Simulation summary

DFT-PBE run on Pb₄Sn₃Te₇ in C2/m, +3% uniaxial deformation along [100], cell otherwise fixed finished: mean distance to the nearest neighbour = 3.245 Å, shortest distance from Te to its first shell of neighbours = 3.218 Å, longest distance from Te to its first shell of neighbours = 3.391 Å
SCAN run on Zr₃TiO₆Se₂ in Pm, 12 GPa finished: hole mass (harmonic mean over directions) = 0.566 m_e
HSE06@PBE run on GeSi2N4 in R3m, +2.4% uniaxial strain along [1-100] finished: computed smallest direct gap = 3.630 eV
DFT-r2SCAN run on niobium arsenide in I4₁md finished: volume = 17.7 Å³ per atom [experiment: volume 17.39 Å³/atom (diffraction)]
DFT (LDA) run on manganese monosulfide in R3̄m, (0001) plane strained biaxially by +1.2% finished: largest spin moment on one atom = 3.955 μB, hole mass (harmonic mean over directions) = 0.252 m_e [experiment: unstrained MnS (α, Fm-3m): ordered moment 5 μB (for Mn, low temperature, neutron diffraction)]
PET-MAD-S 1.6 (machine-learned potential) run on PbCdTe₂ in P4/mmm finished: volume = 31.8 Å³ per atom
PET-MAD-S 1.6 (machine-learned potential) run on Zr₃CN in R3̄, under uniaxial strain of -0.8% in the [0001] direction finished: energy relative to the unstrained cell = 0.809 meV/atom, uniaxial stress, positive in tension = -2.127 GPa
AM05 run on HfNb2CN2 in P3m1 finished: density of states within about 0.2 eV of the Fermi level = 0.426 states/eV per atom
DFT (LDA) run on ruthenium monosilicide in P6₃/mmc, 4.5 GPa finished: density of states within about 0.2 eV of the Fermi level = 0.529 states/eV per atom
r2SCAN+rVV10 run on YPdSn in F4̄3m finished: density of states within about 0.2 eV of the Fermi level = 1.014 states/eV per atom, mean Fermi velocity = 3.195 10⁵ m/s
DFT-PBEsol run on Li₃Au in Fm3̄m finished: lowest optical phonon at the zone centre (negative if imaginary) = 176.8 cm⁻¹
DFT-PBEsol run on LaCo₂B₂ in I4/mmm, (001) in-plane biaxial strain of +1.6%, no out-of-plane cell relaxation finished: density of states within about 0.2 eV of the Fermi level = 0.445 states/eV per atom, energy relative to the unstrained cell = 8.034 meV/atom, mean in-plane stress, positive in tension = 6.090 GPa
BLYP run on Pb₂SnHfO₆ in P4/mmm, in the unit cell of Pb₂SnTiO₆ finished: computed smallest direct gap = 2.768 eV
DFT-PBE run on PbSc₂B₂O₇ in R32, +2% uniaxial deformation along [0001], cell otherwise fixed finished: computed band gap = 4.01 eV
DFT-PBE run on Ba2ZrNbO6 in Fm-3m finished: volume = 14.5 Å³ per atom
DFT-PBEsol run on InFe₂GaO₆ in P3̄m1, ferromagnetic configuration finished: net moment = 0.52 μB per atom
DFT-PBEsol run on CoNiCu in I4mm finished: net moment = 0.73 μB per atom
DFT (LDA) run on TaRuIrCo in Pmmm finished: energy of formation = -0.41 eV per atom
DFT-HSE06 run on SnGe3S4 in Cmmm finished: computed band gap = 0.00 eV [experiment: Ge0.75Sn0.25S (Pnma): band gap 1.4 eV (nanostructure, diffuse reflectance)]
PBE+U run on Gd₃Co₁₁Si₄ in P6/mmm finished: lattice constant a = 5.149 Å, lattice constant c = 10.92 Å
DFT (LDA) run on TiWVC₂ in R3m, (0001) plane strained biaxially by +2.4% finished: density of states within about 0.2 eV of the Fermi level = 0.430 states/eV per atom
rev-vdW-DF2 run on Pb₄S₂SeTe in Pm, (100) plane strained biaxially by +1.5% (remark: doubtful: the gap is so narrow that the bands may be inverted) finished: mean electron mass = 0.34 electron masses
PBE+D3(BJ) run on HfZrTi₂Se₈ in Pmm2, shear strain of +1.8% between the [100] and [010] directions finished: mean distance to the nearest neighbour = 2.537 Å, shortest distance from Zr to its first shell of neighbours = 2.545 Å, longest distance from Zr to its first shell of neighbours = 2.789 Å
DFT-PBE run on La₃AgSiS₇ in P6₃, (0001) plane strained biaxially by -0.5% finished: strain normal to the (0001) plane = 0.418 %